CsReF₆ (cesium rhenium fluoride) (space group R3̄)
functional: mBEEF
maximum site-projected spin moment: 1.670 μB

CoCrO₄ (cobalt chromium oxide) (space group Cmcm), (110) surface, 4.5 Å slab
functional: r²SCAN+rVV10
maximum site-projected spin moment: 2.627 μB

BaSrTe2 (space group R3m), As substituting for Te (site 2 of 2), 1 in 14
functional: HSE06
remark: doubtful: differences from other cells or methods may come from unequal k-meshes, smearings or other settings
maximum site-projected spin moment: 0.301 μB

HfNbNi₂Si₄ (hafnium niobium nickel silicide) (space group P4mm)
functional: EV93
remark: doubtful
maximum site-projected spin moment: 0.273 μB

CuV₂O₆ (copper vanadium oxide) (space group P1̄), (110) surface, 9.6 Å slab
functional: HSE06
maximum site-projected spin moment: 0.775 μB

K₂HTiF₇ (space group P2₁/m), S_F defect (site 2 of 5), 1/28 substitution
functional: HSE06
remark: doubtful: the result may have an error that comes from the set-up or the analysis
maximum site-projected spin moment: 0.463 μB

Rh-Cu-Ni-Pd compound Rh₂Cu₃Ni₃Pd₄ (space group I4/mmm)
functional: PBEsol
maximum site-projected spin moment: 0.680 μB

ordered K₀.₅Rb₀.₅UO₃ (space group Fm3̄m)
functional: mTASK
maximum site-projected spin moment: 1.155 μB

Na₂HSI (space group P2₁/m), P_S defect, 1/8 substitution
functional: RS-DDH
remark: doubtful: differences from other cells or methods may come from unequal k-meshes, smearings or other settings
maximum site-projected spin moment: 0.351 μB

Fe-Pd-Au compound FePd₂Au (space group P4/mmm)
functional: HISS
maximum site-projected spin moment: 3.523 μB

SrMnTeO6 (space group P312), (11-20) surface, 7.6 Å film
functional: HSE06
maximum site-projected spin moment: 2.728 μB

CaVAs₂O₈ (space group C2/m), (100) surface, 12.0 Å slab
functional: PBEsol
maximum site-projected spin moment: 0.167 μB

MnPt2Se6 (space group C2/m), sheet, 2 layers
functional: r²SCAN+rVV10
maximum site-projected spin moment: 3.353 μB

EuZnSbF (space group P4/nmm), (100) surface, 8.5 Å slab
functional: r2SCAN
maximum site-projected spin moment: 6.585 μB

monoclinic wolframite-type CuWO4 (space group P2/c), (001) surface, 5.0 Å film
functional: PBEsol
remark: not the ground state
maximum site-projected spin moment: 0.583 μB

V₄AlSe₈ (vanadium aluminum selenide) (space group F4̄3m)
functional: HSE06
maximum site-projected spin moment: 1.493 μB

MgCrGaS₄ (magnesium chromium gallium sulfide) (space group Imma)
functional: r2SCAN
maximum site-projected spin moment: 2.887 μB

CrAlSe3 (space group Cmc21), sheet, 1 layer
functional: rVV10
maximum site-projected spin moment: 2.938 μB

Zr-Ti-Sn compound ZrTiSn, (001) film, slab thickness of about 8 Å, surface indexed in the ordered cell
functional: HSE06
maximum site-projected spin moment: 1.151 μB

Ho-Au compound HoAu₂ (space group I4/mmm)
functional: PBEsol+SOC
maximum site-projected spin moment: 3.488 μB
maximum absolute site-resolved orbital moment m_orb: 3.591 μB
observed: ordered moment 6.4 μB (for Ho, neutron powder diffraction)

GdOCl (space group P4/nmm)
functional: PBEsol
maximum site-projected spin moment: 6.853 μB

V2FePt3 (space group Cmmm), (010) surface, 11.3 Å film
functional: r2SCAN
remark: not the ground state
maximum site-projected spin moment: 3.076 μB

NbSi26C27 (space group F-43m)
functional: PBEsol
remark: doubtful
maximum site-projected spin moment: 0.015 μB

FeBi₂F₈ (iron bismuth fluoride) (space group C2/m), (010) surface, 11.0 Å slab
functional: HLE16
maximum site-projected spin moment: 3.738 μB

TaTi₂O₆ (tantalum titanium oxide) (space group P3̄1m)
functional: HSE06
maximum site-projected spin moment: 0.415 μB

VCdI₄ (vanadium cadmium iodide) (space group C2/m)
functional: LDA
maximum site-projected spin moment: 2.769 μB

Nb4CrN5 (space group I4/m), (100) surface, 3.4 Å film
functional: r2SCAN
remark: doubtful: the result may have an error that comes from the set-up or the analysis
maximum site-projected spin moment: 2.856 μB

CaNi₄O₈ (calcium nickel oxide) (space group R3̄m)
functional: HSE06
maximum site-projected spin moment: 1.728 μB

Cs₆Fe₂O₅ (cesium iron oxide) (space group Cm)
functional: MGGAC
maximum site-projected spin moment: 3.458 μB

Ga4Al2BP7 (space group R3m), neutral Ga vacancy (site 3 of 4), 56-atom cell
functional: SOGGA
maximum site-projected spin moment: 0.192 μB

Mn2HfSnO6 (space group R3)
functional: PBEsol
maximum site-projected spin moment: 4.110 μB

VAlO3 (space group P21/m)
functional: SCAN+rVV10
remark: not the ground state
maximum site-projected spin moment: 1.875 μB